DFT results

Formula & Space group & Theory & Cell volume per atom [Å3/atom] & experiment \\
\hline
MgSiO3 & C2/m & rigid-ion Morse (force field) & 10.2 & MgSiO3 (Pbca): volume 10.42 Å³/atom (diffraction) \\
Hf$_2$Si$_2$PCl & P4mm & PBEsol & 16.6 & - \\
Ga$_2$PAs & P3m1 & PBE+D3(BJ) & 21.9 & - \\
ZrTiSe4 & P2/m & PBE+D3(BJ) & 22.2 & volume 23.13 Å³/atom (diffraction) \\